At the HSE06 hybrid DFT level, CdGa4Sb4Se in R3m (+1.6% biaxial strain in the (0001) plane, other dimensions held) shows a mean distance to the nearest neighbour of 2.643 Å, a shortest distance from Ga to its first shell of neighbours of 2.459 Å and a longest distance from Ga to its first shell of neighbours of 2.687 Å.
At the r2SCAN+D3(BJ) level, trigonal BTe in P-3m1, No. 164 shows a density of 5.461 g/cm³, a mean distance to the nearest neighbour of 1.988 Å, a lattice constant a of 3.569 Å, a lattice constant c of 7.632 Å and a mean distance from the Te site to its 3 nearest neighbours of 2.300 Å.
According to DFT-LDA, B19 TiAu in Pmma has a net moment of 0.18 μB per atom.
At the BLYP level, monoclinic Mg4Sn2S3Se3 in Cm, No. 8 shows a hole mass (harmonic mean over directions) of 0.593 m_e.
At the rev-vdW-DF2 level, monoclinic TaPCl in Cm, No. 8 (-2% biaxial strain in the (001) plane) shows a density of states within about 0.2 eV of the Fermi level of 0.413 states/eV per atom, an energy relative to the unstrained cell of 6.277 meV/atom and a mean in-plane stress, positive in tension of -2.296 GPa.
At the MACE-MPA-0 (machine-learned potential) level, orthorhombic PuCo2Si2 in Fmmm, No. 69 (+1.5% uniaxial strain along [100]) shows a volume of 15.2 Å³ per atom.
According to DFT (PBEsol), tetragonal KCoF3 in P4/mmm, No. 123 has a volume of 13.0 Å³ per atom. Measurements on KCoF3 (Pm-3m) find a volume of 13.49 Å³/atom (diffraction).
At the HSE06 hybrid DFT level, triclinic CuFeBr2I2 in P1, No. 1 (+2% biaxial strain in the (001) plane, other dimensions held) (remark: doubtful: two programs disagree under PBEsol) shows a mean electron mass of 8.22 electron masses.